Compound, Symmetry, Case, Method, Result, expt.
LiSiSe2, P-1, -, r2SCANh, total magnetic moment per atom 0.00 μB/atom, -
Bi3AsO6, C2/c, -, DFT (r2SCAN), E_f -1.28 eV/atom, -
LiMg3IrPtGa2, P3m1, -, r2SCAN+rVV10, ρ 7.47 g/cm³; signed distance to the hull of all other phases (positive above) 28 meV/atom; cohesive energy per atom 3.92 eV/atom; total DOS at the Fermi energy 0.47 per eV per atom, -
LaPt3Se4(110) slab, Pm-3n, -, DFT (LDA), γ_surf 0.70 J m-2, -
Zr4C2PCl2, P6_3/mmc, -, DFT (r2SCAN), ρ 5.14 g/cm³; signed distance to the hull of all other phases (positive above) 30 meV/atom; cohesive energy per atom 6.40 eV/atom; total DOS at the Fermi energy 0.29 per eV per atom, -
ZrTaOs2, Fm-3m, -, DFT (r2SCAN), E_f -0.43 eV/atom, -
RbCu2VS4, Ama2, -, DFT (r2SCAN), calculated band gap E_g 1.28 eV, band gap = 1.45 eV (optical measurement)
CsSi3BP4(001) slab, P2_1/m, -, band alignment in G0W0 (on r2SCAN's bands), "G₀W₀ ionisation potential (IP) 3.64 eV; E_vac − E_CBM (G0W0, most stable face) 3.41 eV", -
Y4C7, P2_1/c, -, hybrid DFT (HSE06), calculated direct band gap 1.23 eV; calculated SOC-corrected band gap 1.18 eV, -
KLiWO4, Cc, -, DFT (r2SCAN), ρ 4.16 g/cm³; signed distance to the hull of all other phases (positive above) 6 meV/atom; cohesive energy per atom 5.50 eV/atom, -
Mg3Te2I2, P-3m1, interstitial H atom (H_i), "r2SCAN+rVV10, against HSE06's band edges", "defect donor level below the conduction band edge 1.08 eV; depth of the deepest CTL from the closest band edge 1.08 eV; ΔE_form(H_i, q = +1) at the VBM 1.01 eV", -
Ba3BiO5, Pmn2_1, -, r2SCAN+rVV10, shear modulus G 30 GPa; elastic modulus 78 GPa, -
CaAl3, Pm-3m, -, DFT (r2SCAN), total magnetic moment per atom 0.00 μB/atom, -
Ti36Si24N, P4/m, spin-paired calculation, DFT (r2SCAN), E_f -0.83 eV/atom, -
InS, P-6m2, -, DD-r2SCANH with spin-orbit coupling, difference between the lowest direct and fundamental band gaps (E_dir − E_g) in DD-r2SCANH 0.00 eV, -
Sr2NiO4, I4/mmm, -, DFT (r2SCAN), E_f -2.19 eV/atom, -